First-principles data

- MnP-type PdSi [Pnma, no. 62]: SevenNet-l3i5 (machine-learned potential) volume 15.1 Å³ per atom; vs measured: volume 14.65 Å³/atom (diffraction)